Formula	Symmetry	System	Theory	Result	experiment
Au2SnSb	R-3m, rhombohedral	-	MACE-MPA-0 (machine-learned potential)	shear modulus (Hill average) 10.71 GPa; Young's modulus (Hill average) 30.44 GPa; elastic constant C11 82.33 GPa; elastic constant C12 51.74 GPa; elastic constant C13 62.11 GPa; elastic constant C33 65.74 GPa	-
Sr4PBiO	I4mm, tetragonal	-	PBEsol	shear modulus (Hill average) 28.47 GPa; Young's modulus (Hill average) 70.34 GPa; elastic constant C11 87.62 GPa; elastic constant C12 27.84 GPa; elastic constant C13 22.67 GPa	-
CaMgZn2Al2	P-3m1, trigonal	-	MACE-MPA-0 (machine-learned potential)	shear modulus (Hill average) 28.01 GPa; Young's modulus (Hill average) 70.07 GPa; elastic constant C11 107.7 GPa; elastic constant C12 34.10 GPa; elastic constant C13 23.90 GPa; elastic constant C33 61.26 GPa	-
bismuth oxyselenide	I4/mmm, tetragonal	under an applied pressure of 5 GPa	PBEsol	shear modulus (Hill average) 47.18 GPa; Young's modulus (Hill average) 124.1 GPa; elastic constant C11 191.5 GPa; elastic constant C12 102.9 GPa; elastic constant C13 67.75 GPa	Bi2O2Se (I4/mmm) at ambient pressure: Young's modulus 59.9 GPa
Cu2TlAlSe2S2	P1, triclinic	-	PBEsol	shear modulus (Hill average) 25.24 GPa; Young's modulus (Hill average) 67.56 GPa; highest zone-centre vibration of the computed cell 406.3 cm⁻¹; energy of mixing from Cu2TlAlSe4 and Cu2TlAlS4 in the I-4 structure 1.498 meV/atom; Poisson's ratio (Hill average) 0.338; longitudinal speed of sound in a polycrystal 4.284 km/s	-
LuCuSe2	C2/m, monoclinic	-	PBEsol	shear modulus (Hill average) 30.02 GPa; Young's modulus (Hill average) 76.98 GPa; Poisson's ratio (Hill average) 0.282; longitudinal speed of sound in a polycrystal 3.581 km/s; transverse speed of sound in a polycrystal 1.972 km/s	-
yttrium disilicate	Fd-3m, cubic	-	MACE-MPA-0 (machine-learned potential)	shear modulus (Hill average) 118.8 GPa; Young's modulus (Hill average) 302.9 GPa; elastic constant C11 406.9 GPa; elastic constant C12 133.2 GPa; elastic constant C44 108.1 GPa; Poisson's ratio (Hill average) 0.275	Y2Si2O7 (C2/m): shear modulus 65 GPa, Poisson's ratio 0.32; Y2Si2O7 (beta (type C), C2/m): Young's modulus 188 GPa (ceramic, 300 K, nanoindentation)
double perovskite barium magnesium tungstate	Fm-3m, cubic	-	PBEsol	shear modulus (Hill average) 81.92 GPa; Young's modulus (Hill average) 204.6 GPa; elastic constant C11 224.4 GPa; elastic constant C12 91.59 GPa; elastic constant C44 94.25 GPa; Poisson's ratio (Hill average) 0.249	-